DFT results

- Zr3TiP2Se4 (Pm): r2SCAN+rVV10 (remark: doubtful: it includes the strain energy of another functional's geometry) formation energy -1.49 eV per atom
- In2MgSe4 (I-42m): GGA-PBEsol formation energy -0.71 eV per atom
- CuS8Sc5 (F-43m): HSE theoretical minimum vertical band gap 2.120 eV
- B2 AlNi: LDA volume 11.4 A^3/atom [experiment: volume = 11.96 Å³/atom (diffraction)]
- hexagonal diamond (C), initial structure: lonsdaleite: rev-vdW-DF2 energy difference ΔE relative to the diamond-type (A4) structure 26.67 meV per atom
- Mo2Ti3 (R-3m), biaxial ε_∥ = +2%, (0001) plane: HISS DOS near E_F (about ±0.2 eV) 0.611 states/eV per atom, total energy per atom referenced to zero strain 15.03 meV per atom, average of the two in-plane principal stresses (tension taken as positive) 6.945 GPa
- CdHg2S3 (Cc): GGA-PBEsol Hill-averaged shear modulus G_H 16.21 GPa, aggregate Young's modulus Y (VRH) 44.64 GPa, VRH Poisson's ratio 0.377, longitudinal wave speed c_L in a polycrystal 3.499 km s⁻¹, transverse elastic wave velocity in the polycrystal 1.554 km s⁻¹, Debye temperature from elastic constants 178.2 K
- AgNb5 (Cmmm), cell parameters taken from Nb5Cu: r²SCAN DOS near E_F (about ±0.2 eV) 0.893 states/eV per atom
- OSc6 (P-31m), at 0.5 GPa: GGA-PBEsol lowest optical phonon frequency at Γ (imaginary shown as negative) 153.7 1/cm
- AlCuO2 (Pna21): GGA-PBEsol bulk elastic modulus 112 GPa [experiment: AlCuO2 (R-3m): bulk modulus = 200 GPa (high-pressure X-ray diffraction)]
- Pt2ScY (Amm2): r²SCAN DOS near E_F (about ±0.2 eV) 0.697 states/eV per atom, average electron speed at the Fermi level 4.307 10⁵ m/s, Drude plasma energy ħω_p averaged over directions 4.599 eV, direction-averaged ρλ 12.23 10⁻¹⁶ Ω m²
- As3Cu2PSn2Y2 (Cm): PET-MAD-S 1.6 (machine-learned potential) (remark: without LO-TO splitting) highest optical phonon frequency at Γ 260 1/cm
- Au5Sr (F-43m): GGA-PBEsol formation energy -0.41 eV per atom
- MoW3 (R-3m): HSE formation energy 0.00 eV per atom
- Mo2Ru (I4/mmm): GGA-PBEsol volume 14.9 A^3/atom
- Hg2In3Li3Te8 (P-4): SCAN+rVV10 theoretical minimum vertical band gap 0.978 eV
- CdGa3Sc2 (P3m1): WC DOS near E_F (about ±0.2 eV) 0.457 states/eV per atom
- MnCo2Ge (Fm-3m), at 2.5 GPa: r²SCAN (remark: without LO-TO splitting) highest optical phonon frequency at Γ 288 1/cm
- NaMoAl2F6 (Fm-3m): GGA-PBEsol volume 15.1 A^3/atom
- Ag3C3N3S2Te (Cm): r²SCAN hole effective mass m_h* harmonically averaged over directions 0.651 m_e, highest Gamma-point phonon wavenumber of the calculated cell 2202 1/cm, formation energy referenced to the R3m phases of AgCNS and AgCNTe 2.433 meV per atom
- Al5AsSb4 (R3m), uniaxial strain ∥ [1-100]: +3%, transverse dimensions constant: r²SCAN (remark: without LO-TO splitting) highest optical phonon frequency at Γ 351 1/cm
- AlCu4Mg3 (P4/mmm): r²SCAN ρ_ab (phonon-limited, 300 K) 5.524 μΩ-cm, ρ_ph(300 K) along c 6.400 μΩ-cm, dimensionless electron–phonon coupling λ_el-ph 0.289, electron MFP at 300 K 18.50 nm
- α-Bi2O5Se, biaxial ε_∥ = +1.5%, (001) plane: r2SCAN+D3(BJ) d_max from Se to its first coordination shell 1.724 Å, out-of-plane strain ε_⊥ for the (001) orientation -0.807 %
- ZrInSeS (R3m): GGA-PBEsol (remark: without LO-TO splitting) highest optical phonon frequency at Γ 303 1/cm
- AlGa3Te4 (Pm-3m): PET-MAD-S 1.6 (machine-learned potential) Hill-averaged shear modulus G_H 31.89 GPa, aggregate Young's modulus Y (VRH) 80.43 GPa, highest Gamma-point phonon wavenumber of the calculated cell 158.1 1/cm, formation energy referenced to the Fm-3m phases of GaTe and AlTe -5.147 meV per atom, VRH Poisson's ratio 0.261, longitudinal wave speed c_L in a polycrystal 3.987 km s⁻¹
- AgCsH4N2 (Pm): optB88-vdW theoretical bandgap 1.25 eV
- Cu2SnGeO6 (Pmm2): HSEsol (remark: not the ground state) total magnetic moment per atom 0.20 μB/atom
- CV2 (P-3m1): r²SCAN cell parameter a 2.877 Å, unit cell dimension c 4.502 Å, mass density 5.861 g/cm³, mean nearest-neighbour distance 2.017 Å, shortest bond length from V to its first coordination sphere 2.017 Å, d_max from V to its first coordination shell 2.017 Å [experiment: a = 2.906, c = 4.597 Å (Mo2C type, pseudohexagonal), density = 5.75 g/cm³ (Mo2C type, x-ray)]
- Al2CaF2O8Si2Sr (C2), biaxial ε_∥ = -2.25%, (010) plane: evGW0@r2SCAN theoretical bandgap 8.60 eV
- NiAs-type CuSn (P63/mmc), +2.4% biaxial strain parallel to (10-10), zero out-of-plane strain: HSE03 (remark: doubtful: the k-mesh, or the interpolation on it, may be too coarse) DOS near E_F (about ±0.2 eV) 0.302 states/eV per atom, average electron speed at the Fermi level 12.38 10⁵ m/s
- Au2Bi2CsK3 (Pm): GGA-PBEsol electron effective mass m* 0.26 m_e
- CaO3Zr (R-3c), cell parameters taken from SrZrO3: r2SCAN+D3(BJ) lowest optical phonon frequency at Γ (imaginary shown as negative) -128.1 1/cm, ⟨ε_∞⟩ 4.245, directionally averaged long-wavelength refractive index 2.060, double refraction (n_e − n_o) -0.046 [experiment: unstrained CaO3Zr (orthorhombic perovskite, Pnma): refractive index = 2.05 (at 589 nm, least principal value)]